Simulation summary

| formula | space group | system | method | remark | result | experiment |
|---|---|---|---|---|---|---|
| InAl3As3Sb | Cm | - | PBE | doubtful: it includes the strain energy of another functional's geometry | E$_{f}$ -0.32 eV atom⁻¹ | - |
| InSb | - | - | PBEsol | - | average volume per atom 34.3 A^3/atom | volume 34.12 Å³/atom (diffraction) |
| TiN | - | $\mathrm{O_{N}}$, 1 in every 16 substituted | LDA | doubtful: it includes the strain energy of another functional's geometry | ΔE$_{sub}$ -1.42 eV | - |
| HfZrTiN$_{3}$ | Imm2 | - | PET-MAD-S 1.6 (machine-learned potential) | - | G$_{H}$ 136.8 GPa; Young's modulus (Voigt–Reuss–Hill average) 341.1 GPa; Voigt-Reuss-Hill Poisson ratio ν$_{VRH}$ 0.246; speed of sound (longitudinal, polycrystalline) 6.761 km s⁻¹; polycrystalline transverse sound velocity 3.921 km s⁻¹; Debye temperature (elastic) 579.3 K | - |